Formula & Space group & System & measured & Method & Remark & Result \\
\hline
ordered Sr$_{0.5}$Ca$_{0.5}$Cd & Amm2, #38 & - & - & BEEF-vdW & - & V/N 34.3 Å³ per atom \\
Y3PTe2 & P-3m1 & - & - & LDA & - & calculated VBM–CBM gap 0.00 eV \\
CoNi$_{5}$ & P4/mmm, #123 & - & - & HSE03 & doubtful: this method may have relaxed the cell to another structure than the given one & lowest optical-branch frequency at the BZ center (negative for an imaginary mode) 117.5 cm-1 \\
InSnSb & P3m1, #156 & +0.75% axial strain in the [0001] direction & - & r2SCAN & - & N(E) within ~0.2 eV of E$_{F}$ 0.368 states/eV per atom; average Fermi velocity 8.925 10⁵ m/s \\
ordered ZnSe$_{0.25}$Te$_{0.75}$ & I$\bar{4}$2m, #121 & - & - & r2SCAN & - & hole conductivity effective mass (directional harmonic mean) 0.239 mₑ \\
Cs$_{2}$TiBr$_{5}$I & I4mm, #107 & ε$_{biax}$ = -1% in the (110) plane & - & PBEsol & doubtful & total (electronic + ionic) dielectric constant 8.9 \\
Ir$_{3}$Sn$_{2}$Pb & R32, #155 & - & - & PBEsol & - & incompressibility 163 GPa \\
Y$_{2}$Ir$_{2}$Cu & Immm, #71 & -1.5% axial strain in the [010] direction & - & HSE06 & without LO-TO splitting & maximum zone-center phonon frequency (no LO-TO splitting) 207 cm-1 \\
Sr$_{3}$As$_{2}$ & P$\bar{3}$m1, #164 & - & Sr3As2 (phase not stated): formation enthalpy = -147.3 kcal/mol (298 K) & r2SCAN & doubtful: it relaxed to a cell whose proportions differ from the given one's by over 8% & E$_{form}$ -1.33 eV/atom \\
Hf$_{3}$Zn$_{2}$In & P4/mmm, #123 & - & - & HSE06 & - & incompressibility 108 GPa \\
Al$_{4}$Te$_{3}$SeAt$_{4}$ & P1, #1 & - & - & DD-PBE0 & - & calculated smallest direct gap 2.350 eV \\
B1 TaC & - & +4.5% [110] uniaxial strain, lateral dimensions fixed & - & HSE06 & - & calculated VBM–CBM gap 0.00 eV \\
NaLiCuPS$_{4}$ & I$\bar{4}$, #82 & ε$_{biax}$ = +0.8% in the (001) plane & - & r2SCAN+D3(BJ) & - & lowest optical-branch frequency at the BZ center (negative for an imaginary mode) 74.39 cm-1; orientationally averaged electronic relative permittivity ε$_{r}$,∞ 5.170; orientationally averaged refractive index in the long-wavelength limit 2.274; birefringence Δn (n$_{e}$ − n$_{o}$) -0.025 \\
V$_{4}$WCr & P4/mmm, #123 & - & - & SevenNet-0 (machine-learned potential) & - & largest normal-mode wavenumber at the simulation cell's Brillouin-zone center 261.7 cm-1 \\
C15 NbCr$_{2}$ & Fd$\bar{3}$m, #227 & ε$_{biax}$ = +1% in the (001) plane & - & HISS & - & lowest optical-branch frequency at the BZ center (negative for an imaginary mode) 180.6 cm-1 \\
ZnAgRhH$_{6}$ & F$\bar{4}$3m, #216 & - & - & PBEsol+SOC & - & calculated VBM–CBM gap 1.37 eV \\
PdSnBi$_{2}$ & Cmmm, #65 & - & - & LDA & - & N(E) within ~0.2 eV of E$_{F}$ 0.561 states/eV per atom \\
Sn3O4 & P21/c & - & Sn3O4 (P21/c): band gap = 2.61 eV (nanostructure, diffuse reflectance) & LDA & - & calculated VBM–CBM gap 1.79 eV \\
Pb$_{3}$GeSn$_{2}$S$_{2}$Se$_{4}$ & Amm2, #38 & - & - & PBEsol & - & largest normal-mode wavenumber at the simulation cell's Brillouin-zone center 210.5 cm-1 \\
Si$_{2}$ZrTiO$_{8}$ & Imm2, #44 & - & - & MACE-MPA-0 (machine-learned potential) & - & V/N 10.0 Å³ per atom \\
BeS2 & Pa-3 & - & - & r2SCAN+D3(BJ)-ATM & - & lowest optical-branch frequency at the BZ center (negative for an imaginary mode) 192.8 cm-1; orientationally averaged electronic relative permittivity ε$_{r}$,∞ 8.116; orientationally averaged refractive index in the long-wavelength limit 2.849; birefringence Δn (n$_{e}$ − n$_{o}$) 0.000 \\
dolomite-type SrMgC$_{2}$O$_{6}$ & - & - & - & HSEsol & - & calculated smallest direct gap 7.243 eV \\
ZrSc$_{2}$Pt$_{3}$Pd$_{3}$In$_{3}$ & Imm2, #44 & ε$_{biax}$ = +2% in the (100) plane & - & r2SCAN & without LO-TO splitting & maximum zone-center phonon frequency (no LO-TO splitting) 211 cm-1 \\
Ag$_{2}$ZnI$_{4}$ & P$\bar{4}$2m, #111 & - & - & r2SCAN & - & calculated VBM–CBM gap 2.43 eV \\